First-principles data

With optB86b-vdW, we obtain for Bh CoPt (space group P-6m2) a mean density of states in a window of roughly ±0.2 eV centred on EF of 1.022 states/eV per atom, an average Fermi velocity of 3.601 10⁵ m/s, a degree of spin polarisation around EF of -64.30 % and a largest single-site spin moment (m_max) of 1.879 Bohr magnetons. As measured, CoPt (P4/mmm) has an ordered moment of 1.7 μB (powder, for Co, neutron diffraction).
Calculations on HgZnF4 (space group I41/amd) with LDA yield a computed band-gap energy of 1.44 eV.
With PBEsol, we obtain for Ga5AlN6 (space group R3) (-1% uniaxial strain along [0001]) a reciprocal of the direction-averaged inverse hole effective mass of 0.544 m_0, an energy relative to the unstrained structure of 1.242 meV atom⁻¹ and an applied uniaxial stress (σ > 0 for tension) of -3.428 GPa.
Calculations on As1 Ga4 In1 P4 (space group R3m, no. 160) with GFN1-xTB (tight binding) yield a softest optical mode frequency at q = 0 (negative if unstable) of 41.29 cm⁻¹.
Calculations on HfTe2 (hafnium ditelluride) (space group P-3m1, no. 164) (under uniaxial strain of -1.2% in the [0001] direction) with r2SCAN yield a mean density of states in a window of roughly ±0.2 eV centred on EF of 0.220 states/eV per atom and an average Fermi velocity of 4.675 10⁵ m/s.
Calculations on LiPdGa2 (space group Fm-3m) with SevenNet-l3i5 (machine-learned potential) (remark: without LO-TO splitting) yield a top zone-centre optical mode of 330 cm⁻¹.
Calculations on Hf1 O8 Si1 Ti2 (space group C2/m, no. 12) (+2% (001) biaxial strain, out-of-plane dimension fixed) with PBE yield a mean nearest-neighbor separation of 1.907 Å, a shortest center-to-vertex distance in the Si coordination polyhedron of 1.812 Å and a maximum first-shell Si–neighbour separation r_max of 1.958 Å.
Calculations on SnSi7 (space group P-4m2) with r2SCAN yield a GH of 60.30 GPa, a VRH-averaged elastic modulus E of 147.1 GPa, a c11 of 176.3 GPa, a c12 of 29.58 GPa and a c13 of 56.44 GPa.
With PBE+D3(BJ), we obtain for Ga2TeS (space group P-6m2) (-0.75% biaxial strain in the (0001) plane) an energy relative to the unstrained structure of 1.059 meV atom⁻¹ and a mean in-plane stress σ∥ (positive = tensile) of -0.778 GPa.
Calculations on AgCo2Al3 (space group P2/m) with r2SCAN yield a cell volume per atom of 13.1 A^3/atom.
With r2SCAN, we obtain for Ti3C2Ge (space group P63/mmc) (remark: doubtful: the average over energy may be far from the value at the Fermi level itself, and can even change the other way) a mean density of states in a window of roughly ±0.4 eV centred on EF of 0.299 states/eV per atom.
Calculations on Sr2ZrPbO6 (space group I4/m) with SCAN yield an electron band mass of 0.39 m_0.